{"formula": "yttrium aluminum oxide (YAlO3)", "sg": "R32, rhombohedral", "xc": "r²SCAN", "remark": "without LO-TO splitting", "highest phonon wavenumber at q = 0 (without LO–TO splitting) [cm-1]": 716}
{"formula": "1T-NiTe2", "xc": "r2SCAN+rVV10", "remark": "without LO-TO splitting", "highest phonon wavenumber at q = 0 (without LO–TO splitting) [cm-1]": 225}
{"formula": "HfSi4C5", "sg": "I-4, tetragonal", "xc": "MACE-MPA-0 (machine-learned potential)", "remark": "without LO-TO splitting", "highest phonon wavenumber at q = 0 (without LO–TO splitting) [cm-1]": 672}
{"formula": "titanium nitride (TiN)", "xc": "GGA-PBE", "remark": "without LO-TO splitting", "highest phonon wavenumber at q = 0 (without LO–TO splitting) [cm-1]": 502}
{"formula": "orthorhombic MgSiN2", "case": "uniaxial strain ∥ [010]: +1.2%", "experiment": "unstrained MgSiN2 (wurtzite-derived orthorhombic, Pna21): highest zone-centre phonon = 1026 cm⁻¹ (powder, Raman)", "xc": "PET-OMat-S (machine-learned potential)", "remark": "without LO-TO splitting", "highest phonon wavenumber at q = 0 (without LO–TO splitting) [cm-1]": 930}
{"formula": "wurtzite BP", "case": "+1% biaxial strain in (0001), no Poisson relaxation", "experiment": "unstrained BP (zinc blende, F-43m): highest zone-centre phonon = 794 cm⁻¹ (300 K, Raman scattering)", "xc": "PET-OMat-S (machine-learned potential)", "remark": "without LO-TO splitting", "highest phonon wavenumber at q = 0 (without LO–TO splitting) [cm-1]": 782}
{"formula": "indium gallium nitride (InGa2N3)", "sg": "C222, orthorhombic", "xc": "PET-OMat-S+D3(BJ) (machine-learned potential)", "remark": "without LO-TO splitting", "highest phonon wavenumber at q = 0 (without LO–TO splitting) [cm-1]": 641}
{"formula": "InGaPSb", "sg": "Pmm2, orthorhombic", "case": "(001) in-plane biaxial strain of -0.8%", "xc": "GGA-PBE", "remark": "without LO-TO splitting", "highest phonon wavenumber at q = 0 (without LO–TO splitting) [cm-1]": 292}
{"formula": "rock-salt ZnO", "experiment": "ZnO (P63mc): highest zone-centre phonon = 552 cm⁻¹ (the silent B1 mode, at 10 K, by inelastic neutron scattering, on a single crystal)", "xc": "GGA-PBEsol", "remark": "without LO-TO splitting", "highest phonon wavenumber at q = 0 (without LO–TO splitting) [cm-1]": 236}
{"formula": "Li2TaSbO6", "sg": "R3, rhombohedral", "case": "at p = 6 GPa", "xc": "GGA-PBE", "remark": "without LO-TO splitting", "highest phonon wavenumber at q = 0 (without LO–TO splitting) [cm-1]": 848}
{"formula": "bismuth indium gallium oxide (BiInGa2O6)", "sg": "P-3m1, trigonal", "xc": "SevenNet-0+D3(BJ) (machine-learned potential)", "remark": "without LO-TO splitting", "highest phonon wavenumber at q = 0 (without LO–TO splitting) [cm-1]": 621}
{"formula": "PtNiGeSi", "sg": "Pm, monoclinic", "xc": "PET-OMat-S (machine-learned potential)", "remark": "without LO-TO splitting", "highest phonon wavenumber at q = 0 (without LO–TO splitting) [cm-1]": 379}
{"formula": "WMo2ReS8", "sg": "Pmm2", "xc": "GFN1-xTB (tight binding)", "remark": "doubtful: it relaxed to a cell whose proportions differ from the given one's by over 8%; without LO-TO splitting", "highest phonon wavenumber at q = 0 (without LO–TO splitting) [cm-1]": 424}
{"formula": "GeO2", "sg": "I4_1/amd, tetragonal", "case": "fixed TiO2 cell", "experiment": "unstrained GeO2 (rutile, P42/mnm): highest zone-centre phonon = 870 cm⁻¹ (single crystal, nonpolarized backscattering Raman)", "xc": "GGA-PBEsol", "remark": "without LO-TO splitting", "highest phonon wavenumber at q = 0 (without LO–TO splitting) [cm-1]": 738}
{"formula": "PbTiO2S", "sg": "P4/mmm, tetragonal", "xc": "r²SCAN", "remark": "without LO-TO splitting", "highest phonon wavenumber at q = 0 (without LO–TO splitting) [cm-1]": 393}
{"formula": "ordered Si0.5Ge0.5", "sg": "P-3m1, trigonal", "case": "+4.5% biaxial strain in (0001), no Poisson relaxation", "experiment": "Si0.5Ge0.5 (diamond-type random alloy, Fd-3m): highest zone-centre phonon = 490 cm⁻¹ (film, 300 K, Raman scattering)", "xc": "Tersoff (force field)", "remark": "without LO-TO splitting", "highest phonon wavenumber at q = 0 (without LO–TO splitting) [cm-1]": 434}
{"formula": "B2 MgAg", "xc": "r²SCAN", "remark": "without LO-TO splitting", "highest phonon wavenumber at q = 0 (without LO–TO splitting) [cm-1]": 208}
{"formula": "ZnHgSTe", "sg": "P4/mmm, tetragonal", "xc": "MACE-MPA-0 (machine-learned potential)", "remark": "without LO-TO splitting", "highest phonon wavenumber at q = 0 (without LO–TO splitting) [cm-1]": 203}
{"formula": "TiSiO4", "sg": "F-43m, cubic", "case": "shear strain of +2.4% between the [110] and [001] directions", "xc": "rigid-ion Morse (force field)", "remark": "without LO-TO splitting", "highest phonon wavenumber at q = 0 (without LO–TO splitting) [cm-1]": 1059}
{"formula": "TaSTe", "sg": "P-6m2, hexagonal", "xc": "rVV10", "remark": "without LO-TO splitting", "highest phonon wavenumber at q = 0 (without LO–TO splitting) [cm-1]": 364}
{"formula": "calcium titanium manganese oxide (Ca2TiMnO6)", "sg": "P4/mmm, tetragonal", "xc": "MACE-MPA-0 (machine-learned potential)", "remark": "not the ground state; without LO-TO splitting", "highest phonon wavenumber at q = 0 (without LO–TO splitting) [cm-1]": 725}
{"formula": "lutetium scandium oxide (LuScO3)", "sg": "P2/m, monoclinic", "xc": "SevenNet-0 (machine-learned potential)", "remark": "without LO-TO splitting", "highest phonon wavenumber at q = 0 (without LO–TO splitting) [cm-1]": 607}
{"formula": "manganese gallium lead oxide (MnGa2PbO6)", "sg": "P-6m2, hexagonal", "xc": "PET-OMat-S (machine-learned potential)", "remark": "without LO-TO splitting", "highest phonon wavenumber at q = 0 (without LO–TO splitting) [cm-1]": 696}
{"formula": "cesium lithium osmium oxide (Cs2LiOs2O6)", "sg": "R-3, rhombohedral", "xc": "SevenNet-l3i5 (machine-learned potential)", "remark": "doubtful: it relaxed to a cell whose proportions differ from the given one's by over 8%; without LO-TO splitting", "highest phonon wavenumber at q = 0 (without LO–TO splitting) [cm-1]": 563}
{"formula": "hafnium tantalum nitride (HfTaN)", "sg": "Pm, monoclinic", "xc": "PET-OMat-S (machine-learned potential)", "remark": "without LO-TO splitting", "highest phonon wavenumber at q = 0 (without LO–TO splitting) [cm-1]": 565}
{"formula": "Si", "sg": "Ia-3", "case": "+1% biaxial strain in the (001) plane", "experiment": "unstrained Si (Fd-3m): highest zone-centre phonon = 520 cm⁻¹ (Raman scattering)", "xc": "EDIP (force field)", "remark": "without LO-TO splitting", "highest phonon wavenumber at q = 0 (without LO–TO splitting) [cm-1]": 560}
{"formula": "wurtzite ZnS", "sg": "P6_3mc, hexagonal", "case": "uniaxial strain ∥ [0001]: +2.25%", "experiment": "unstrained ZnS (F-43m): highest zone-centre phonon = 277 cm⁻¹ (Raman scattering at room temperature)", "xc": "rev-vdW-DF2", "remark": "without LO-TO splitting", "highest phonon wavenumber at q = 0 (without LO–TO splitting) [cm-1]": 318}
{"formula": "Co-Cu compound CoCu", "sg": "Pm-3m, cubic", "xc": "MEAM (force field)", "remark": "without LO-TO splitting", "highest phonon wavenumber at q = 0 (without LO–TO splitting) [cm-1]": 244}
{"formula": "CsCl-type ScAl", "case": "(111) in-plane biaxial strain of +4.5%", "xc": "GGA-PBE", "remark": "without LO-TO splitting", "highest phonon wavenumber at q = 0 (without LO–TO splitting) [cm-1]": 279}
{"formula": "CsCl-type RbBr", "sg": "Pm-3m", "experiment": "RbBr (Fm-3m): highest zone-centre phonon = 88 cm⁻¹ (film, far-infrared transmission)", "xc": "r²SCAN", "remark": "without LO-TO splitting", "highest phonon wavenumber at q = 0 (without LO–TO splitting) [cm-1]": 78}
{"formula": "alpha-MgCl2", "sg": "R-3m, rhombohedral", "xc": "PBE+D3(BJ)", "remark": "without LO-TO splitting", "highest phonon wavenumber at q = 0 (without LO–TO splitting) [cm-1]": 348}
{"formula": "Zr3SiO4", "sg": "Imm2, orthorhombic", "xc": "PET-OMat-S (machine-learned potential)", "remark": "without LO-TO splitting", "highest phonon wavenumber at q = 0 (without LO–TO splitting) [cm-1]": 488}